Computed values

At the GGA-PBEsol level, NiRhAl2 (P4/mmm) (at 12 GPa) shows a lattice constant a of 2.880 Å, a lattice constant c of 5.692 Å, a density of 7.580 g/cm³, a mean distance to the nearest neighbour of 2.466 Å and a mean distance from the Ni site to its 8 nearest neighbours of 2.446 Å.
At the GGA-PBE level, tetragonal silicon(IV) sulfide shows a lattice constant a of 5.640 Å, a lattice constant c of 8.717 Å, a density of 2.209 g/cm³, a mean distance to the nearest neighbour of 2.152 Å, a shortest distance from S to its first shell of neighbours of 2.152 Å and a longest distance from S to its first shell of neighbours of 2.152 Å. Measurements on SiS2 (I-42d) find a = 5.42, c = 8.718 Å (X-ray diffraction). Measurements on SiS2 (Ibam) find a density of 2020 kg/m³ (298 K).
According to GGA-PBEsol, Sn₂GePb₅ (No. 25) (+1% (001) biaxial strain) has a lattice constant a of 4.696 Å, a lattice constant b of 9.508 Å, a lattice constant c of 6.624 Å, a density of 7.557 g/cm³, a mean distance to the nearest neighbour of 2.826 Å and a shortest distance from Sn to its first shell of neighbours of 2.737 Å.
According to r²SCAN, TiIr₂NbO₈ (No. 65) (under 8 GPa pressure) has a lattice constant a of 6.431 Å, a lattice constant b of 6.450 Å, a lattice constant c of 6.196 Å, a density of 8.441 g/cm³, a mean distance to the nearest neighbour of 1.968 Å and a shortest distance from Ti to its first shell of neighbours of 1.941 Å.
According to GGA-PBEsol, BaCoFeAs₂ (No. 119) (+2% (001) biaxial strain) has a lattice constant a of 3.941 Å, a lattice constant c of 12.42 Å, a density of 6.919 g/cm³, a mean distance to the nearest neighbour of 2.525 Å, a shortest distance from Ba to its first shell of neighbours of 3.368 Å and a longest distance from Ba to its first shell of neighbours of 3.941 Å.
At the GGA-PBE level, Sr2HfNbO6 (P4/mmm) (+1.5% uniaxial strain along [001]) shows a lattice constant a of 5.783 Å, a lattice constant c of 4.161 Å, a density of 6.474 g/cm³, a mean distance to the nearest neighbour of 2.212 Å, a shortest distance from Sr to its first shell of neighbours of 2.892 Å and a longest distance from Sr to its first shell of neighbours of 2.917 Å.
According to PBE+U, Ag₂Co₂O₃ (No. 14) has a lattice constant a of 6.176 Å, a lattice constant b of 6.065 Å, a lattice constant c of 5.614 Å and a β of the conventional cell of 115.9 °.
At the PBE+D3(BJ) level, HfVS4 (P-6m2) (-0.8% biaxial strain in the (0001) plane) shows a lattice constant a of 3.314 Å, a lattice constant c of 11.79 Å, a density of 5.295 g/cm³, a mean distance to the nearest neighbour of 2.448 Å, a shortest distance from V to its first shell of neighbours of 2.393 Å and a longest distance from V to its first shell of neighbours of 2.393 Å.